DFT results

Zr2CN [P4/mmm, No. 123] | DFT (LDA) (remark: without LO-TO splitting) | maximum zone-center phonon frequency (no LO-TO splitting): 531 cm⁻¹
BIn2N3 [P3m1, No. 156] | MACE-MPA-0 (machine-learned potential) (remark: without LO-TO splitting) | maximum zone-center phonon frequency (no LO-TO splitting): 1089 cm⁻¹
FeCo2Ni [P3m1, No. 156] | MACE-MPA-0 (machine-learned potential) (remark: without LO-TO splitting) | maximum zone-center phonon frequency (no LO-TO splitting): 243 cm⁻¹
FeSe (iron monoselenide) [P4/nmm, No. 129], +3% axial strain in the [110] direction | optB88-vdW (remark: doubtful; without LO-TO splitting) | maximum zone-center phonon frequency (no LO-TO splitting): 354 cm⁻¹
TiMo3N4 [P2/m, No. 10] | PET-MAD-S 1.6 (machine-learned potential) (remark: without LO-TO splitting) | maximum zone-center phonon frequency (no LO-TO splitting): 540 cm⁻¹
WMoO6 [P4mm, No. 99] | PET-OMat-S (machine-learned potential) (remark: without LO-TO splitting) | maximum zone-center phonon frequency (no LO-TO splitting): 964 cm⁻¹
SnPb3S4 [Pm-3m, No. 221], keeping the SnPb3Se4 lattice | DFT (LDA) (remark: without LO-TO splitting) | maximum zone-center phonon frequency (no LO-TO splitting): 111 cm⁻¹
AlB2-type molybdenum diboride, shear strain of +2.25% between the [0001] and [11-20] directions | MACE-MPA-0 (machine-learned potential) (remark: without LO-TO splitting) | maximum zone-center phonon frequency (no LO-TO splitting): 771 cm⁻¹
CuO [Fm-3m], at 8 GPa | DFT-PBE (remark: without LO-TO splitting) | maximum zone-center phonon frequency (no LO-TO splitting): 384 cm⁻¹; vs observed: CuO (monoclinic (tenorite), C2/c) at ambient pressure: highest zone-centre phonon 625 cm⁻¹ (powder, 300 K, Raman spectroscopy)
ScInGa2O6 [R3, No. 146] | MACE-MPA-0 (machine-learned potential) (remark: without LO-TO splitting) | maximum zone-center phonon frequency (no LO-TO splitting): 613 cm⁻¹
Ni7Ge2Si2 [P3m1, No. 156] | SevenNet-l3i5 (machine-learned potential) (remark: without LO-TO splitting) | maximum zone-center phonon frequency (no LO-TO splitting): 381 cm⁻¹
Sr3HfTi2O9 [P4/mmm, No. 123] | SevenNet-l3i5 (machine-learned potential) (remark: without LO-TO splitting) | maximum zone-center phonon frequency (no LO-TO splitting): 739 cm⁻¹